First-principles data

formula	space group	lab value	method	result
VTbO₄	I4₁/amd, No. 141	bulk modulus = 122 GPa (zircon, powder, 300 K, high-pressure synchrotron XRD)	PBEsol, Reuss's bound at 300 K, on the crystal relaxed again in that	bulk modulus B0 134 GPa
CaC2-type BaC₂	-	a = 4.41 Å (tI6)	r²SCAN-L	unit-cell edge length a 4.353 angstrom; c-axis length 7.207 angstrom